crystal; space group; case; method; remark; computed Eg [eV]; measured
rock-salt strontium sulfide; Fm-3m; -; r²SCANh; -; 3.44; band gap 4.3 eV (face-centred cubic)
β-silicon carbide; -; P = 8 GPa; HSE06@PBE; -; 2.24; SiC (F-43m) at ambient pressure: band gap 2.3 eV
rock-salt calcium sulfide; Fm-3m; -; AM05; -; 2.20; band gap 4.43 eV (NaCl type, single crystal, 2 K, indirect, X conduction band to Γ valence band)
hcp cadmium; -; [0001]–[11-20] shear strain: +1.5%; GGA-PBEsol; -; 0.00; unstrained Cd (P63/mmc): band gap 0 eV (a metal, no gap)
half-Heusler CoZrSb; -; -; r²SCAN0; -; 2.37; -
rock-salt MgSe; Fm-3m; -; r2SCAN meta-GGA; -; 2.45; MgSe (zinc blende, F-43m): band gap 4.05 eV (300 K)
aluminum antimonide; F-43m; -; GW (G0W0 from PBE); -; 1.64; band gap 1.6 eV (300 K)
zinc-blende ZnSe; F-43m; -2% (001) biaxial strain; GW (G0W0 from PBE); -; 2.40; ZnSe (F-43m): band gap 2.7 eV (p-type)
zinc-blende ZnS; F-43m; +2% biaxial strain in the (001) plane; GW (G0W0 from PBE); -; 3.21; unstrained ZnS (β, F-43m): band gap 3.6 eV (0 K)
SnPt2Hf; Fm-3m; in the HfNi2Sn lattice; MS2; -; 0.00; -
zincite (zinc oxide); -; -1% (0001) biaxial strain; HSE06@PBE; -; 2.58; unstrained ZnO (P63mc): band gap 3.2 eV (bulk)
Al2CuCo; Fm-3m; in the RhCuAl2 lattice; GGA-PBEsol; -; 0.00; -
ordered Ge0.5Si0.5C; R3m; -3.6% (11-20) biaxial strain; GGA-PBEsol; doubtful: the gap is so narrow that the bands may be crossed or inverted; 0.05; -
Li3Sb; Fm-3m; +1.6% biaxial strain in the (001) plane; GW (G0W0 from LDA); -; 1.25; unstrained Li3Sb (β, Fm-3m): band gap 1.25 eV
B2AsSb; P-4m2; +3% biaxial strain in the (100) plane; HSE06@PBE; -; 1.16; -
rock-salt strontium telluride; Fm-3m; [001] axis strained by -3%, remaining dimensions unchanged; GGA-PBEsol; -; 1.42; unstrained SrTe (Fm-3m): smallest direct gap 3.6 eV (optical spectroscopy)